Computed values

Ba2YAg5S6 (C2/m), -0.5% isotropic strain within the (010) plane by HSE -> computed band gap 2.10 eV
wurtzite CdS (P63mc), +1% uniaxial strain along [11-20] by GGA-PBEsol -> computed band gap 1.06 eV [expt.: unstrained CdS (wurtzite, P63mc): band gap = 2.42 eV (at Γ)]
sodium orthotantalate (Na3TaO4) (C2/m) by B1WC -> computed band gap 3.81 eV
CuPt-ordered InAlP2, (0001)-plane biaxial strain: -3%, cell clamped out of plane by GLLB-SC -> computed band gap 1.98 eV [expt.: Al0.5In0.5P (alloy, F-43m): smallest direct gap = 2.69 eV (film, 5 K)]
MgZn2Se3 (Cm) by HSE -> computed band gap 2.65 eV
ScCd3AlO6 (R3m), at 4 GPa by r2SCANh -> computed band gap 1.86 eV
La4Ni3Ir (Pm) by r²SCAN -> computed band gap 0.00 eV
4H-tin(IV) sulfide (P63mc), under +0.75% shear between [1-100] and [11-20] by HSE06+D3 -> computed band gap 2.29 eV [expt.: unstrained SnS2 (4-layer polytype, P63mc): band gap = 2.22 eV (optical absorption)]
InAlO3 (R3m), P = 6 GPa by MN12-SX -> computed band gap 3.54 eV
strontium orthogermanate (Sr2GeO4) (P21/c) by RS-DDH -> computed band gap 6.80 eV
Mg3RhCu2 (P-3m1) by HISS -> computed band gap 0.00 eV
CsRbCaCl2Br2 (I4mm) by DD-RSH-CAM -> computed band gap 7.85 eV